Co₅NiGe₃Si₃ (space group No. 44) / GGA-PBEsol / V/N 11.3 Å³/atom
niobium zirconium silicide (NbZr₃Si₄) (space group No. 47) / PET-OMat-S (machine-learned potential) / V/N 17.7 Å³/atom
Li-Mg compound Li₄Mg (space group No. 12), +1.5% biaxial strain in the (001) plane / MEAM (force field) / V/N 21.7 Å³/atom
cubic CaTiO3 (space group Pm-3m), at 3 GPa / LAK / V/N 11.5 Å³/atom; vs measured: CaTiO3 (Pnma) at ambient pressure: volume 11.17 Å³/atom (diffraction)
GaVC2 (space group P3m1), +4.5% uniaxial strain along [0001] / GGA-PBEsol / V/N 11.8 Å³/atom
NbSiC₂ (space group No. 156) / GGA-PBE / V/N 12.3 Å³/atom
cubic perovskite potassium tin iodide (space group No. 221), at 4 GPa / LDA / V/N 38.6 Å³/atom
BiSbSe3 (space group Immm) / GGA-PBEsol / V/N 26.4 Å³/atom